DFT results

When Fe8N (I4/mmm) is calculated with r²SCAN, the E_f is -0.06 eV per atom. In the lab, Fe8N (phase not stated) shows a formation enthalpy of -11.286 kJ/mol (298 K).
When Sr2ScO3Cl (C2/m) is calculated with r2SCAN+rVV10, the shear modulus of elasticity is 51 GPa and the E is 127 GPa.
When BaCO3 (R-3c) is calculated with r²SCAN, the V/N is 17.1 Å³ per atom. Measurements on BaCO3 (Pnma) find a volume of 15.23 Å³/atom (298 K, diffraction).
We ran HSE on SrLaFe3O7 (P2_1) and found that its V/N is 14.7 Å³ per atom.
We ran r²SCAN on LiCuMn3Se4 (P-43m) and found that its magnetic moment per atom is 0.00 μB per atom.
When Li2MnVO4F (Pnma) is calculated with r2SCAN+U, the E_f is -2.52 eV per atom.
We ran HSE on YMn2CmO3Se2 (C222) and found that its V/N is 17.5 Å³ per atom.
When CsBiSe2 (C2/c) is calculated with r2SCAN+rVV10, the shear modulus of elasticity is 5 GPa and the E is 14 GPa.
We ran r²SCAN on BaFe2GeSe6 (P32) and found that its density is 4.99 g/cm³, its formation energy ΔEcp relative to the most competing phases is 33 meV/atom and its atomization energy per atom is 3.83 eV per atom.
When NbSe (C2/m) is calculated with r2SCAN+rVV10, the maximum local magnetic moment is 0.91 μB, the volume magnetization μ0M is 0.00 T, the magnitude of the spin polarization at the Fermi level is 0.00 % and the energetic preference for ferromagnetism over the lowest-lying alternative ordering is -94 meV per magnetic atom.
We ran r²SCAN on MgGaNOF6 (Ima2) and found that its computed band-gap energy is 2.98 eV.
When Cu3Sb2 (P3) (spin-paired calculation) is calculated with r2SCAN+rVV10, the E_f is 0.07 eV per atom.
When AuF4 (Fdd2) is calculated with r2SCAN+rVV10, the V/N is 13.3 Å³ per atom.
We ran r2SCAN+rVV10 on Zn3Sb2As4 (P21/c) and found that its V/N is 25.4 Å³ per atom.
When Mg5Nb2O10 (P-1) (spin-paired calculation) is calculated with r²SCAN, the density is 3.99 g/cm³ and the atomization energy per atom is 5.83 eV per atom.
When Li2Hg2O2(O2) (P-1) is calculated with r²SCAN, the formation energy ΔEcp relative to the most competing phases is 134 meV/atom.
When PtTiTe4 (P-3m1) is calculated with r²SCAN, the density is 7.45 g/cm³, the atomization energy per atom is 3.86 eV per atom and the density of states at the Fermi level is 0.309 per eV per atom.
When FeGa2S5 (Pnnm) is calculated with r2SCAN+rVV10, the maximum local magnetic moment is 3.38 μB, the volume magnetization μ0M is 0.00 T, the magnitude of the spin polarization at the Fermi level is 0.00 % and the energetic preference for ferromagnetism over the lowest-lying alternative ordering is -352 meV per magnetic atom.
We ran r²SCAN on the (120) surface of CdZnS2 (Pna21) and found that its γ_surf is 0.45 J/m^2.
When LaF3 (P63/mmc) is calculated with r²SCAN, the V/N is 13.8 Å³ per atom. Measurements on it find a volume of 13.70 Å³/atom (diffraction).
When PtSiSb2 (Pca21) (no spin) is calculated with r2SCAN+rVV10, the E_f is -0.36 eV per atom.
We ran r2SCAN+rVV10 on BiIrO3 (Cmcm) and found that its magnetic moment per atom is 0.00 μB per atom.
We ran r2SCAN+U on LiBa4MnW2O12 (P3m1) and found that its density is 6.96 g/cm³ and its formation energy ΔEcp relative to the most competing phases is 37 meV/atom.
When Ga2Te3 (Imm2) is calculated with r²SCAN, the computed band-gap energy is 0.54 eV. When Ga2Te3 (defect zincblende, F-43m) is measured, the band gap is 1.35 eV.
We ran r²SCAN on BaMoO3 (P63/mmc) and found that its bulk modulus is 152 GPa.
When Li4Mn9Fe2GeO16 (P-4m2) is calculated with r2SCAN+U, the V/N is 12.3 Å³ per atom.
When Y3NiO6 (R-3) is calculated with r2SCAN+U, the E_f is -3.16 eV per atom.
When Li3Be2(PO4)F4 (I-4) is calculated with r²SCAN, the V/N is 10.1 Å³ per atom.
When CuIrO3 (P2/m) is calculated with r²SCAN, the maximum local magnetic moment is 0.58 μB, the volume magnetization μ0M is 0.00 T and the magnitude of the spin polarization at the Fermi level is 0.00 %.
We ran r2SCAN+U on Cs4Cu5In2HfF24 (P-1) and found that its density is 4.77 g/cm³.
We ran r2SCAN+rVV10 on SnMoO3 (P2_1/c) and found that its E_f is -1.79 eV per atom.
We ran r2SCAN+rVV10 on Sc2V3Sb4 (P-1) and found that its density is 6.26 g/cm³, its formation energy ΔEcp relative to the most competing phases is 40 meV/atom, its atomization energy per atom is 4.44 eV per atom and its density of states at the Fermi level is 0.31 per eV per atom.